V2C (Pbcn): theory against experiment

Volume. Calculations give 10.71 Å³/atom with SCAN, 10.4 Å³/atom with revPBE+D3, 10.76 Å³/atom with vdW-DF3-opt2, 10.79 Å³/atom with DFT (r2SCAN), 11.47 Å³/atom with vdW-DF2, 10.92 Å³/atom with MACE-MPA-0 (machine-learned potential), 10.78 Å³/atom with optB86b-vdW, 10.53 Å³/atom with hybrid DFT (HSE06), 10.64 Å³/atom with r²SCAN+D3, 10.61 Å³/atom with PET-OMAD-S (machine-learned potential), 10.64 Å³/atom with r²SCAN+D3(BJ), 10.37 Å³/atom with DFT (LDA), 11.07 Å³/atom with revPBE and 10.48 Å³/atom with r²SCAN0. In the lab it is 10.99 Å³/atom (diffraction) and 10.99 Å³/atom (diffraction).